pyrochlore Lu₂Ti₂O₇, +1% axial strain along [001] at fixed cross-section by PBEsol (remark: without LO-TO splitting) -> highest phonon wavenumber at q = 0 (without LO–TO splitting) 779 cm⁻¹
Ti₂TaGe (Fm3̄m), cell parameters taken from Ti₂TaSn by PBEsol -> electrical resistivity at 300 K 48.6 uOhm cm
VAg₃ (Pm3̄m) by SevenNet-l3i5 (machine-learned potential) -> bulk modulus K 92 GPa
Sc3RuLiAg (I4/mmm) by PBEsol -> aggregate compressional wave velocity V_P 4.936 km s⁻¹, aggregate shear-wave velocity V_S 2.661 km s⁻¹, Debye temperature (elastic) 336.0 K
Al₂SnSe (I4̄2d) by r2SCAN -> average high-frequency dielectric constant 11.13, direction-averaged n(0) 3.336
ZrS₂ (R3̄m), under 1.5 GPa by vdW-DF-C09 -> V/N 21.6 Å³ per atom
ZrTaMoSi₆ (P2) by PET-OMAD-S (machine-learned potential) (remark: without LO-TO splitting) -> highest phonon wavenumber at q = 0 (without LO–TO splitting) 396 cm⁻¹
YIr2B2 (Fddd) by MACE-MPA-0 (machine-learned potential) (remark: doubtful: it relaxed to a cell whose proportions differ from the given one's by over 8%) -> V/N 14.8 Å³ per atom [experiment: volume = 14.40 Å³/atom (diffraction)]
In₃Al₂P₂Sb₃ (R3m), +3% uniaxial strain parallel to [11̄00] by LDA -> calculated VBM–CBM gap 0.00 eV
Zr₄Te₃Se₅ (Cm) by r2SCAN+D3(BJ) -> average distance between Te and its 3 nearest neighbours 2.897 angstrom, average distance between Se and its 3 nearest neighbours 2.694 angstrom
Al₂In₂N₂PAs (Pmm2), -1% isotropic strain within the (100) plane by r2SCAN -> electronic DOS in a window of about ±0.2 eV centered on the Fermi energy 0.159 states/eV per atom, strain energy per atom 2.017 meV per atom, direction-averaged in-plane stress σ_ip (positive for tension) -1.726 GPa
B2 RuAl (Pm3̄m), +1% equibiaxial strain in (110), other strain components zero by HSE06 -> electronic DOS in a window of about ±0.2 eV centered on the Fermi energy 0.647 states/eV per atom, ⟨v_F⟩ 6.560 10⁵ m/s